First-principles data

Ti2TaCo6Al3 [Pmm2] (+0.5% biaxial strain in the (001) plane) was studied in EAM (force field), where its V/N equals 14 Å³/atom.

Sn3GeO4 [C2/m] (+3% uniaxial strain along [001], other dimensions held) was studied in rev-vdW-DF2, where its conduction-band effective mass equals 0.33 m_e.

Within DFT (LDA), cubic tin monoxide (SnO) [F-43m] is found to have a formation enthalpy of -0.8 eV/atom. Measurements on SnO (P4/nmm) find a formation enthalpy of -285.8 kJ/mol, or -1.481 eV/atom (298 K, Barin thermochemical tables).

orthorhombic carbon dioxide (CO2) [Pna2_1] was studied in DFT-PBE, where its V/N equals 8 Å³/atom. Experimentally, CO2 (Pa-3) has a volume of 14.82 Å³/atom (150 K, diffraction).

hexagonal SnIn2CuO6 [P-6m2] was studied in LDA+U (remark: doubtful), where its electron spin polarization in an energy window around EF equals -6.36 %.

Within DFT-PBEsol, a sheet of MoS2 (+2.4% biaxial strain in its plane) is found to have a harmonic average of the effective mass of holes over crystal directions of 2.170 m_e, an E(ε) − E(0) of 16.97 meV atom⁻¹ and an avg. in-plane σ2D (tension > 0) of 3.813 N/m.

Within DFT-r2SCAN, szomolnokite (H2FeSO5) [C2/c] (remark: not the ground state) is found to have a V/N of 10 Å³/atom. In the lab, it shows a volume of 10.10 Å³/atom (113 K, diffraction).

tetragonal AlScLa2S6 [P4/mmm] was studied in mBJ, where its calculated band gap equals 1.2 eV.

monoclinic ordered Ge0.5Si0.5O2 [C2] (uniaxial [001] strain of +3%) was studied in DFT-r2SCAN, where its conduction-band effective mass equals 0.60 m_e.

monoclinic tin tetrachloride (SnCl4) [P2/c] was studied in PBE+D3(BJ), where its V/N equals 27 Å³/atom.

rhombohedral chromium(III) chloride (ε = -2.25% along [11-20], all other strain components zero) was studied in vdW-DF-C09, where its magnetic moment equals 0.8 Bohr magnetons per atom. In experiments on unstrained CrCl3 (rhombohedral low-temperature phase, R-3), the saturation moment per atom is 0.75 μB (in a saturating field, 2 K, magnetization).

Within DFT-PBEsol, orthorhombic La-123 (Ba2LaCu3O7) [Pmmm] (biaxial ε∥ = -1.5%, (001) plane) is found to have a V/N of 13 Å³/atom.

Within DFT-PBEsol, orthorhombic CoRhRu2 [Pmm2] (biaxial ε∥ = +2%, (001) plane) is found to have a maximum distance from Co to its first-shell neighbors of 2.719 Å and a perpendicular strain ε⊥ along the (001) normal of -1.317 %.

Within MACE-MPA-0 (machine-learned potential), TiCoBi [F-43m] (remark: without LO-TO splitting) is found to have a highest optical phonon frequency at Γ of 239 cm⁻¹.

Within DFT (LDA), rhombohedral ScGaO3 [R3c] is found to have a conduction-band effective mass of 0.47 m_e.

Within DFT-PBEsol, trigonal ordered PbAl0.25Ga0.75SiH [P3m1] is found to have a density of states within about 0.4 eV of the Fermi energy of 0.186 states/eV per atom.

Al3V3N8 [R3] was studied in PET-OMat-S (machine-learned potential), where its V/N equals 12 Å³/atom.

Within MACE-MPA-0 (machine-learned potential), trigonal Sc5InN6 [P-3m1] is found to have a single-crystal elastic constant C44 of 115.8 GPa.

Within DFT-PBEsol, trigonal Zn3HgCd2Te6 [P3m1] is found to have a mass per unit volume of 6.171 g cm⁻³, an average nearest-neighbor distance of 2.699 Å, a unit-cell edge length a of 4.428 Å, a c-axis lattice parameter of 21.98 Å and a ⟨dNN⟩ (Te site, 4-fold coordination) of 2.726 Å.

Within DFT-PBEsol, AgCu2Sn [Pmm2] is found to have a formation enthalpy of 0.0 eV/atom.

Within DFT-PBEsol, YFe4Al8 [I4/mmm] (-1.6% biaxial strain in the (001) plane) is found to have a density of states within about 0.4 eV of the Fermi energy of 0.578 states/eV per atom, an electron spin polarization in an energy window around EF of -23.97 %, a maximum site-projected spin moment of 1.284 μ_B and an avg. in-plane stress (+ = tension) of -5.317 GPa.

Within DFT (LDA), SnCdGe2N4 [Cm] is found to have a formation enthalpy of -0.2 eV/atom.

tetragonal RuWN [P4/nmm] (uniaxial [100] strain of +2.4%) was studied in r2SCAN+SOC, where its density of states within about 0.2 eV of the Fermi energy equals 0.676 states/eV per atom and its longitudinal stress in uniaxial tension (+) or compression (−) equals 10.93 GPa.

orthorhombic ordered PdGe0.5Si0.5 [Pmma] was studied in PET-OMat-S (machine-learned potential), where its bulk modulus B0 equals 135 GPa.

hexagonal NiCo3 [P-6m2] was studied in DFT-r2SCAN, where its magnetic moment equals 1.5 Bohr magnetons per atom.

Within AM05, bcc iron is found to have a V/N of 11 Å³/atom. Experimentally, it has a volume of 11.78 Å³/atom (298 K, diffraction).

Within DFT-PBE, tetragonal Sn4HgS5 [I4/mmm] (with the lattice vectors of PbSn4S5) is found to have a density of states within about 0.2 eV of the Fermi energy of 0.237 states/eV per atom.

spinel cadmium indate (biaxial ε∥ = +0.75%, (001) plane) was studied in DFT-PBEsol, where its V/N equals 14 Å³/atom. Experimentally, unstrained CdIn2O4 (Fd-3m) has a volume of 13.75 Å³/atom (diffraction).

Within DFT-r2SCAN, hexagonal AlHf4N3 [P6_3/mmc] (biaxial ε∥ = +0.5%, (0001) plane) is found to have a density of states within about 0.4 eV of the Fermi energy of 0.230 states/eV per atom.

cubic VSrO3 (biaxial ε∥ = +2.4%, (110) plane) was studied in DFT-PBEsol, where its magnetic moment equals 0.0 Bohr magnetons per atom.

Within DFT-PBE, tetragonal ordered CdSe0.5Te0.5 [P-4m2] is found to have a unit-cell edge length a of 4.543 Å, a c-axis lattice parameter of 6.398 Å, a mass per unit volume of 5.424 g cm⁻³ and an average nearest-neighbor distance of 2.748 Å.

Within MACE-MPA-0+D3(BJ) (machine-learned potential), trigonal ordered In0.75Ga0.25Se0.75S0.25 [P3m1] is found to have a frequency of the lowest Γ-point optical mode (negative values denote imaginary frequencies) of 22.94 cm⁻¹.